DFT results

According to r2SCANh, CuAlTeS (Cc) has a calculated band gap of 2.50 eV.
According to HSE06, Sr2Zn3O5 (Amm2) has a calculated band gap of 3.49 eV.
At the DD-r2SCANH with spin-orbit coupling level, K3BiO3 (P213) shows a calculated band gap of 5.86 eV.
According to DD-r2SCANH with spin-orbit coupling, SrMo5O8 (P21/c) has a calculated band gap of 0.58 eV.
At the r2SCAN level, HfSe5 (Cmcm) (remark: without spin-orbit coupling) shows a calculated band gap of 0.00 eV.
According to HSE06, olivine-type LiInSiO4 has a calculated band gap of 5.08 eV.
In experiments on ThOSe (P4/nmm), the band gap is 1.65 eV (single crystal, single-crystal optical absorption). According to HSE06, thorium oxyselenide (P4/nmm) has a calculated band gap of 1.57 eV.
According to G0W0 with spin-orbit coupling, Ca3GeN3 (R-3) has a calculated band gap of 1.54 eV.
According to HSE06, KSmO2 (R-3m) (remark: 4f levels left out) has a calculated band gap of 5.28 eV.
According to r2SCAN, Ca4Ir2O9 (C2/m) has a calculated band gap of 0.00 eV.
At the HSE06 level, GaGeBr (Cmcm) shows a calculated band gap of 0.90 eV.
According to r2SCAN, Ce2NiPtSn2 (Pmc21) has a calculated band gap of 0.00 eV.
In the lab, Mg2SiO4 (forsterite, Pnma) shows a band gap of 7.8 eV. According to DD-RSH-CAM, Mg2SiO4 (Fd-3m) has a calculated band gap of 9.18 eV.
At the r2SCAN+rVV10 level, Ti4N5 (I4/m) shows a calculated band gap of 0.00 eV.
At the r2SCANh level, CeZr6O14 (Pmm2) shows a calculated band gap of 3.54 eV.
At the DD-RSH-CAM with spin-orbit coupling level, Hg2SiSe4 (I-42m) shows a calculated band gap of 1.89 eV.
According to HSE06, Mg2SnSiN4 (Pmn21) has a calculated band gap of 3.06 eV.
At the HSE06 level, SiTeS (P-1) shows a calculated band gap of 2.21 eV.
At the HSE06 level, Pb2In3Cl7 (Cmc21) shows a calculated band gap of 3.36 eV.
At the an optimally tuned hybrid with spin-orbit coupling level, Li3CuV4O12 (C2) shows a calculated band gap of 2.08 eV.
At the r2SCAN level, ScVB4 (P6/mmm) shows a calculated band gap of 0.00 eV.
At the HSE06 level, NaGaGe2O6 (C2/c) shows a calculated band gap of 4.83 eV.
At the r2SCAN level, Zr2SnGe3 (Pmma) shows a calculated band gap of 0.00 eV.
According to HSE06, BeCdSn2P4 (I-4) has a calculated band gap of 1.59 eV.